Calculated properties

Calculations on a monoclinic FeTeO3F(001) slab in P2_1/c, #14 (12.3 Å thick layer) with PBEsol (remark: not the ground state) yield a maximum local spin moment of 3.722 μ_B.

With r2SCAN, we obtain for Li2MnSnSe4 in I-4 a maximum local spin moment of 4.414 μ_B.

With HISS, we obtain for a monoclinic Sr2CeIrO6(010) slab in P2_1/c, #14 (11.7 Å thick layer) a maximum local spin moment of 0.546 μ_B.

Calculations on monoclinic Ba8Sr4O11N in C2, #5 with LDA yield a maximum local spin moment of 0.523 μ_B.

With r2SCAN, we obtain for cubic AgCr4AlS8 in F-43m, #216 (remark: not the ground state) a maximum local spin moment of 2.902 μ_B.

With r2SCAN, we obtain for H on the O site (2-fold site) in trigonal ordered Rb1.5Na0.5WO4 in P-3m1, #164 (substituted fraction x = 1/16) (remark: doubtful) a maximum local spin moment of 0.262 μ_B.

Calculations on monoclinic Fe6Co2PdNi3 in P2/m, #10 with PBEsol yield a maximum local spin moment of 2.644 μ_B.

With PBEsol, we obtain for a monoclinic Ba2RuO2Se2(010) slab in C2/m, #12 (4.0 Å thick layer) a maximum local spin moment of 1.006 μ_B.

With HSE06, we obtain for Ba substituting for Rb (10-fold site) in Rb5CoTeO2 in P4/mmm (1 in 20) a maximum local spin moment of 2.023 μ_B.

With r2SCAN, we obtain for Hf substituting for Mg in MgO in Fm-3m (1 in 27) (remark: doubtful) a maximum local spin moment of 0.800 μ_B.

Calculations on a tetragonal Ir4CoAl5(110) slab in P4/mmm, #123 (8.4 Å thick layer) with PBEsol (remark: doubtful) yield a maximum local spin moment of 0.186 μ_B.

Calculations on a rhombohedral RbEuS2(11-20) slab in R-3m, #166 (6.2 Å thick layer) with HSE06 (remark: doubtful: the result may have an error that comes from the set-up or the analysis) yield a maximum local spin moment of 6.382 μ_B.

Calculations on the neutral Li vacancy (next to 4 Li and 4 Mg) in cubic Li2MgSi in F-43m, #216 (simulation box of 64 atoms) with r2SCAN yield a maximum local spin moment of 0.050 μ_B.

Calculations on Ga substituting for Sn in a sheet of SnSe (1 in 18) with HSE06 yield a maximum local spin moment of 0.204 μ_B.

With AM05, we obtain for P on the O site (6-fold site) in A-type yttrium(III) oxide in P-3m1, #164 (substituted fraction x = 1/18) (remark: doubtful: differences from other cells or methods may come from unequal k-meshes, smearings or other settings) a maximum local spin moment of 0.451 μ_B.

With r2SCAN, we obtain for the neutral P vacancy (next to 2 Ga and 2 In) in orthorhombic ordered In0.25Ga0.75P0.5As0.5 in Pmm2, #25 (simulation box of 32 atoms) a maximum local spin moment of 0.100 μ_B.

Calculations on trirutile WV2O6 with HSE12s yield a maximum local spin moment of 1.656 μ_B. As measured, WV2O6 (P42/mnm) has an ordered moment of 0.9 μB (for V, neutron powder diffraction).

Calculations on Na2ReI6 in P-31m with r2SCAN (remark: not the ground state) yield a maximum local spin moment of 2.520 μ_B.

With HSE06, we obtain for tetragonal Sr3TiRuO7 in I4mm, #107 a maximum local spin moment of 1.262 μ_B.

With PBEsol, we obtain for the (11-20) surface of TlCrVI6 in P312 (7.1 Å film) a maximum local spin moment of 3.440 μ_B.

Calculations on monoclinic MgMoF5 in C2/c, #15 with PBEsol (remark: not the ground state) yield a maximum local spin moment of 1.875 μ_B.

With r2SCAN, we obtain for rhombohedral BiFeO3 in R3c a maximum local spin moment of 3.881 μ_B. Measurements on it find an ordered moment of 3.75 μB (R3c, for Fe).

With LDA, we obtain for the (010) surface of Cr2Ag2SbS6 in C2/m (16.1 Å film) a maximum local spin moment of 3.002 μ_B.

With SOGGA, we obtain for monoclinic Ca2CrNbO6 in P2_1/c, #14 (remark: not the ground state) a maximum local spin moment of 2.667 μ_B.